{"formula": "MnNi", "sg": "Amm2", "case": "ε_[010] = +3%, uniaxial", "xc": "optB88-vdW", "remark": "doubtful: the average over energy may be far from the value at the Fermi level itself, and can even change the other way", "density of states within about 0.4 eV of the Fermi level [states/eV per atom]": 1.256}
{"formula": "Mg14CuMnO16", "sg": "P4/mmm", "xc": "DFT (r2SCAN)", "remark": "doubtful", "density of states within about 0.4 eV of the Fermi level [states/eV per atom]": 0.067, "spin polarisation near the Fermi level [%]": 2.28}
{"formula": "MoReS3Se", "sg": "P-6m2", "case": "+3% biaxial strain parallel to (0001), zero out-of-plane strain", "xc": "DFT-PBE", "density of states within about 0.4 eV of the Fermi level [states/eV per atom]": 0.503}
{"formula": "ScB5P6", "sg": "P-62m", "case": "at 2 GPa", "xc": "PBE+D3(BJ)", "density of states within about 0.4 eV of the Fermi level [states/eV per atom]": 0.145}
{"formula": "ordered Sn0.25Si0.25Ge0.5", "sg": "Pm", "case": "(100)-plane biaxial strain: -1.5%", "xc": "DFT (r2SCAN)", "density of states within about 0.4 eV of the Fermi level [states/eV per atom]": 0.045, "energy relative to the unstrained cell [meV/atom]": 5.685, "mean in-plane stress, positive in tension [GPa]": -2.346}
{"formula": "ordered W0.75Mo0.25Si2", "sg": "C2/m", "case": "+3% biaxial strain parallel to (010), zero out-of-plane strain", "xc": "DFT-PBEsol", "density of states within about 0.4 eV of the Fermi level [states/eV per atom]": 0.161, "energy relative to the unstrained cell [meV/atom]": 41.86, "mean in-plane stress, positive in tension [GPa]": 15.51}
{"formula": "Sr3HfMn2O9", "sg": "P4mm", "xc": "DFT-PBEsol", "density of states within about 0.4 eV of the Fermi level [states/eV per atom]": 0.384, "largest spin moment on one atom [μB]": 2.595}
{"formula": "ordered ReS0.5Te1.5", "sg": "P-3m1", "xc": "DFT (LDA)", "density of states within about 0.4 eV of the Fermi level [states/eV per atom]": 0.708}
{"formula": "RhIr3O8", "sg": "Cmmm", "case": "(001)-plane biaxial strain: -1%", "xc": "DFT (LDA)", "density of states within about 0.4 eV of the Fermi level [states/eV per atom]": 0.456, "mean in-plane stress, positive in tension [GPa]": -5.112}
{"formula": "Pd2Ni3", "sg": "C2/m", "case": "ferromagnetic (010) sheets with alternating magnetization", "xc": "DFT (r2SCAN)", "remark": "doubtful", "density of states within about 0.4 eV of the Fermi level [states/eV per atom]": 1.148}
{"formula": "CuCrTiS4", "sg": "Imma", "case": "+1% biaxial strain in the (100) plane", "xc": "DFT (LDA)", "density of states within about 0.4 eV of the Fermi level [states/eV per atom]": 0.326, "spin polarisation near the Fermi level [%]": 37.01, "largest spin moment on one atom [μB]": 3.086}
{"formula": "InB5N6", "sg": "P-6m2", "xc": "r²SCAN+rVV10", "remark": "doubtful", "density of states within about 0.4 eV of the Fermi level [states/eV per atom]": 0.075}
{"formula": "Mo4Cr4CN7", "sg": "P3m1", "xc": "PW91", "remark": "doubtful", "density of states within about 0.4 eV of the Fermi level [states/eV per atom]": 0.570}
{"formula": "hexagonal Mg2Ni", "sg": "P6222", "case": "(10-10)-plane biaxial strain: +1.2%", "xc": "DFT (r2SCAN)", "density of states within about 0.4 eV of the Fermi level [states/eV per atom]": 0.494}
{"formula": "ordered HfS1.25Se0.25Te0.5", "sg": "P3m1", "case": "external pressure of 2 GPa", "xc": "r²SCAN+D3(BJ)", "density of states within about 0.4 eV of the Fermi level [states/eV per atom]": 0.296}
{"formula": "Pd2NiB3", "sg": "Cmcm", "case": "ε_[010] = +1%, uniaxial", "xc": "DFT-PBE", "density of states within about 0.4 eV of the Fermi level [states/eV per atom]": 0.317}
{"formula": "Ga3Te2S", "sg": "P-3m1", "case": "P-3m1 order with 33% unlike pairs", "xc": "DFT-PBEsol", "density of states within about 0.4 eV of the Fermi level [states/eV per atom]": 0.395}
{"formula": "ordered ThPSe0.5S0.5", "sg": "P21/m", "xc": "DFT (LDA)", "density of states within about 0.4 eV of the Fermi level [states/eV per atom]": 0.266}
{"formula": "rock salt hafnium mononitride", "sg": "Fm-3m", "xc": "MS2", "density of states within about 0.4 eV of the Fermi level [states/eV per atom]": 0.284}
{"formula": "CuMnSb", "sg": "I-4m2", "case": "(110)-plane biaxial strain: +2.25%", "xc": "DFT-PBEsol", "density of states within about 0.4 eV of the Fermi level [states/eV per atom]": 0.402, "largest spin moment on one atom [μB]": 3.765, "energy relative to the unstrained cell [meV/atom]": 4.603, "mean in-plane stress, positive in tension [GPa]": 2.077, "observed": "unstrained CuMnSb (F-43m): ordered moment = 3.4 μB (for Mn, 10 K, time-of-flight neutron powder diffraction refinement)"}
{"formula": "Ag5NiSn2", "sg": "Pm", "case": "+3.6% biaxial strain parallel to (100), zero out-of-plane strain", "xc": "DFT-PBE", "density of states within about 0.4 eV of the Fermi level [states/eV per atom]": 0.419}
{"formula": "Ir3Ge7-type molybdenum antimonide", "case": "external pressure of 1 GPa", "xc": "DFT (r2SCAN)", "remark": "doubtful", "density of states within about 0.4 eV of the Fermi level [states/eV per atom]": 0.689}
{"formula": "Sn4STe7", "sg": "P3m1", "xc": "SCAN", "density of states within about 0.4 eV of the Fermi level [states/eV per atom]": 0.535}
{"formula": "IrCo4Al7", "sg": "Pmmm", "xc": "DFT-PBEsol", "density of states within about 0.4 eV of the Fermi level [states/eV per atom]": 0.633}
{"formula": "HfNbO4", "sg": "P21212", "case": "fixed HfTiO4 cell", "xc": "DFT-PBEsol", "density of states within about 0.4 eV of the Fermi level [states/eV per atom]": 0.516}
{"formula": "tin ditelluride", "sg": "Fd-3m", "case": "(001)-plane biaxial strain: +3%", "xc": "AM05", "density of states within about 0.4 eV of the Fermi level [states/eV per atom]": 0.627}
{"formula": "RuW2NbO8", "sg": "Cmmm", "case": "+4.5% uniaxial strain along [001]", "xc": "LAK", "remark": "doubtful", "density of states within about 0.4 eV of the Fermi level [states/eV per atom]": 0.336}
{"formula": "VTaC2", "sg": "P-6", "xc": "DFT-PBE", "remark": "doubtful: the average over energy may be far from the value at the Fermi level itself, and can even change the other way", "density of states within about 0.4 eV of the Fermi level [states/eV per atom]": 0.480}
{"formula": "Cu7AuIn4", "sg": "P2/m", "case": "fixed Ni7AuIn4 cell", "xc": "DFT-PBEsol", "density of states within about 0.4 eV of the Fermi level [states/eV per atom]": 0.218}
{"formula": "Ta3WMo4N4", "sg": "P4mm", "case": "(001)-plane biaxial strain: +0.75%", "xc": "DFT (LDA)", "density of states within about 0.4 eV of the Fermi level [states/eV per atom]": 0.309}
{"formula": "ordered Hf0.2Ti0.8S0.6Se1.4", "sg": "P3m1", "case": "(0001)-plane biaxial strain: -2.4%", "xc": "DFT (r2SCAN)", "density of states within about 0.4 eV of the Fermi level [states/eV per atom]": 0.207}
{"formula": "BaSrO20", "sg": "P422", "case": "-1% uniaxial strain along [110]", "xc": "PBE+D3(BJ)", "density of states within about 0.4 eV of the Fermi level [states/eV per atom]": 0.586, "energy relative to the unstrained cell [meV/atom]": 0.221, "uniaxial stress, positive in tension [GPa]": -0.347}